When AsSb3STe2Se3 in Cm is calculated with MACE-MPA-0 (machine-learned potential) (remark: doubtful: it includes the strain energy of another functional's geometry), the E_f is -0.1 eV/atom.
We ran DFT (PBE) on Hg2ZnSTe2 in P3m1 (remark: without LO-TO splitting) and found that its top zone-centre optical mode is 237 cm⁻¹.
We ran r2SCAN meta-GGA on PtPdSi2 in Pmc21 (uniaxial strain ∥ [001]: +2%) and found that its unit-cell parameter a is 3.505 angstrom, its b-axis length is 6.021 angstrom, its unit-cell parameter c is 5.713 angstrom, its theoretical density is 9.853 g/cm3, its mean nearest-neighbour distance is 2.433 angstrom and its shortest bond length from Pd to its first coordination sphere is 2.441 angstrom.
When Fe2PtNi in Pmmm ((010) biaxial strain, ε = -1.6%) is calculated with MACE-MPA-0 (machine-learned potential), the total energy per atom referenced to zero strain is 4.358 meV per atom and the ⟨σ∥⟩ (tension positive) is -3.507 GPa.
When WO3 in Pm-3m ((001) biaxial strain, ε = +1%) is calculated with GW (G0W0 from PBE), the calculated band gap is 1.0 eV. As measured, unstrained WO3 (monoclinic I (γ-WO3), P21/c) has a band gap of 2.79 eV (powder, sheet-like crystals, mainly {002} facets).
We ran DFT (PBE) on NiAu2InSn in P3m1 (at 3 GPa) and found that its unit-cell parameter a is 4.447 angstrom, its unit-cell parameter c is 5.810 angstrom, its theoretical density is 11.45 g/cm3, its mean nearest-neighbour distance is 2.727 angstrom, its shortest bond length from Au to its first coordination sphere is 2.720 angstrom and its largest Au–ligand distance in the first coordination shell is 3.243 angstrom.
We ran r2SCAN meta-GGA on TiSiC2 in P63mc (remark: doubtful: it includes the strain energy of another functional's geometry) and found that its E_f is -0.2 eV/atom.
We ran DFT (PBE) on GaP in F-43m (on the lattice of InP) (remark: without LO-TO splitting) and found that its top zone-centre optical mode is 250 cm⁻¹. When unstrained GaP (zinc blende, F-43m) is measured, the highest zone-centre phonon is 367.3 cm⁻¹ (300 K, Raman scattering).
When FeBi2SnO6 in Cm is calculated with DFT-LDA (remark: not the ground state), the density of electronic states g(E) within roughly 0.2 eV on either side of the Fermi level is 0.353 states/eV per atom, the spin polarisation in the vicinity of the Fermi level is -83.14 % and the maximum local spin moment is 3.802 Bohr magnetons.
When LuF3 in P-3m1 (at 4 GPa) is calculated with HSE06@PBE, the calculated min. direct gap is 10.25 eV.
We ran PBE+D3(BJ) on GaB2P3 in Cmc21 (+2.4% biaxial strain in the (100) plane) and found that its total energy per atom referenced to zero strain is 16.38 meV per atom and its ⟨σ∥⟩ (tension positive) is 7.302 GPa.
We ran r2SCAN meta-GGA on Sr2Zn3As2O2 in I4/mmm and found that its atomic volume is 18 Å3/atom.
When Hf3Ge3N8 in C2 is calculated with r2SCAN meta-GGA (remark: doubtful), the average nearest-neighbor distance at the 4-coordinate Hf site is 2.084 angstrom.
We ran r2SCAN meta-GGA on a 2D sheet of Sb2S3 (+2.25% in-plane biaxial strain) and found that its conduction band minimum below the vacuum level is 4.2 eV.
We ran GFN1-xTB (tight binding) on WMo2S6 in Cm and found that its atomic volume is 17 Å3/atom.
We ran WC on TaWCrN3 in P3m1 (remark: doubtful: the result may owe much to the strain of another method's geometry) and found that its magnetization M is 0.3 μB per atom.
When Ga2CS in P3m1 ((0001) biaxial strain, ε = +2%) is calculated with PET-OMAD-S (machine-learned potential), the min. optical phonon freq. at Γ (imag. as negative) is 103.9 cm⁻¹.
When LiC in Immm is calculated with HSE06 hybrid DFT, the calculated band gap is 4.6 eV.
When CdSn5O6 in Cm (uniaxial strain ∥ [100]: +1.5%) is calculated with r2SCAN+rVV10, the atomic volume is 17 Å3/atom.
We ran GFN1-xTB (tight binding) on GeSi4C5 in P3m1 (on the lattice of SnSi4C5) and found that its hole effective mass (harmonic mean over directions) is 0.775 mₑ.
When In2Ga2NAs3 in Pm ((100) biaxial strain, ε = +0.5%) is calculated with DFT (PBE), the calculated band gap is 0.0 eV.
We ran HSE06@PBE on W2SSe3 in Pmn21 and found that its calculated band gap is 1.4 eV.
When SnSiO4 in P-421m ((001) biaxial strain, ε = -0.75%) is calculated with PBE+D3, the hole effective mass (harmonic mean over directions) is 1.588 mₑ.
When Ca2AlTaO6 in P4/mmm is calculated with DFT (PBE), the min. optical phonon freq. at Γ (imag. as negative) is -70.74 cm⁻¹.